r2SCAN run on Sc2Mg3AgAu2 (P-4m2, tetragonal) finished: unscreened plasma energy of free electrons = 4.32 eV, least unscreened plasma energy over polarisations = 4.13 eV, lowest plasmon = 11.81 eV, plasmonic quality −ε1/ε2 at 633 nm = 0.35, sunlight absorbed by an opaque piece = 41 %, daylight through a 10 nm film = 40 %
r2SCAN run on V5FeRu4 (P4/mmm, tetragonal) finished: mean interband ε2 from 800 to 2500 nm = 37
r2SCAN+rVV10 run on Cm6IrCl11 (C2/m, monoclinic) finished: mean Bader charge (Cm) = 1.74 e, mean Bader charge (Ir) = -2.30 e, mean Bader charge (Cl) = -0.74 e
r2SCAN run on Zr3PdAl3Si2 (P-62m, hexagonal) finished: colour CIELAB (L*) = 77, colour CIELAB (a*) = 1, colour CIELAB (b*) = 4, colour CIELAB (C*) = 4
r2SCAN run on Sc5AlSn3 (P63/mcm, hexagonal) finished: electrons per atom (filled shells, Sc 3d) = 1.9, band centre from the Fermi level (filled shells, Sc 3d) = -1.55 eV, electrons per atom (filled shells, Al 3p) = 2.2, band centre from the Fermi level (filled shells, Al 3p) = -2.62 eV, electrons per atom (filled shells, Sn 5s) = 1.4, band centre from the Fermi level (filled shells, Sn 5s) = -7.68 eV
r2SCAN run on V5Rh6Si (Immm, orthorhombic) finished: computed band gap = 0.0 eV
r2SCAN run on Ti6CSb2 (I4/mmm) finished: formation energy = -0.6 eV per atom
r2SCAN+U run on CeSBr3 (C2/m) finished: site moments (Ce) = 0.64 μB, site moments (S) = 0.19 μB
r2SCAN run on Sc2Ru3Si5 (Ibam, orthorhombic) finished: formation energy = -0.8 eV per atom
r2SCAN + SOC run on CsTl3Br4 (Cmmm) finished: valence spin splitting = 0.00 meV, valence spin splitting coefficient α = 0.00 eV Å, conduction spin splitting = 0.00 meV, conduction spin splitting coefficient α = 0.00 eV Å
r2SCAN run on Sc4Pt5 (P63/mcm, hexagonal) finished: absorption of a small sphere in water (400 to 700 nm) = 15 μm²/μm³, absorption of a small sphere in water (700 to 1350 nm) = 4.3 μm²/μm³
r2SCAN run on La3AcZr4O14 (R-3m, rhombohedral) finished: mean Bader charge (La) = 2.17 e, mean Bader charge (Ac) = 2.28 e, mean Bader charge (Zr) = 2.68 e, mean Bader charge (O) = -1.40 e
HSE06 run on Bi2OS2 (Ibam, orthorhombic) finished: computed band gap = 1.9 eV [experiment: Bi2OS2 (P4/nmm): optical gap = 0.99 eV (from a Tauc plot that assumes a direct transition, at an unstated temperature, by diffuse reflectance, on a powder)]
r2SCAN run on BaSrGaAl (Amm2) finished: reflectance (450 nm) = 38 %, reflectance (550 nm) = 40 %, reflectance (633 nm) = 43 %, reflectance (650 nm) = 43 %
r2SCAN+rVV10 run on CuNi2Se3 (P21/m, monoclinic) finished: largest spin moment within a sphere = 0.51 μB
r2SCAN run on Y2MgCu3 (P-3m1) finished: interband ε2 (3 eV) = 7.6, interband ε2 (5 eV) = 6.6
r2SCAN+rVV10 run on Eu4Bi2O (I4/mmm, tetragonal) finished: elastic constant (C11) = 99.5 GPa, elastic constant (C12) = 24.4 GPa, elastic constant (C13) = 24.3 GPa, elastic constant (C33) = 86.3 GPa, elastic constant (C44) = 22.0 GPa, elastic constant (C66) = 37.4 GPa
r2SCAN run on iridium(III) sulfate (Ir2(SO4)3) (R-3, rhombohedral) finished: nearest neighbours (S–O) = 1.47 Å, nearest neighbours (Ir–O) = 2.02 Å
r2SCAN run on SrTi2Ir2 (I4/mmm) finished: volume = 20 Å³ per atom
r2SCAN run on KBrF6 (R-3m) finished: field gradient Vzz (K) = 0.47 ×10²¹ V/m², field gradient's asymmetry (K) = 0.00, quadrupole coupling size (K) = 0.691 MHz, highest NQR line (K) = 0.345 MHz, field gradient Vzz (Br) = 1.44 ×10²¹ V/m², field gradient's asymmetry (Br) = 0.00
r2SCAN+rVV10 run on AgHgSI (Pmma, orthorhombic) finished: bulk modulus = 31 GPa
r2SCAN run on Ru2GaGe (P4/mmm, tetragonal) finished: unscreened plasma energy of free electrons = 7.10 eV, least unscreened plasma energy over polarisations = 7.01 eV, lowest plasmon = 1.67 eV, width of clear window above plasmon = 0.00 eV, sunlight absorbed by an opaque piece = 40 %, daylight through a 10 nm film = 34 %
r2SCAN run on Pt2Ga2Bi (I4/mmm, tetragonal) finished: reflectance (450 nm) = 57 %, reflectance (550 nm) = 61 %, reflectance (633 nm) = 67 %, reflectance (650 nm) = 68 %
r2SCAN+U run on NaNp2F8 (P-1, triclinic) finished: sizes of spin moments (with spin-orbit coupling, Np) = 2.93 μB, net spin moment (with spin-orbit coupling) = 6.75 μB per formula unit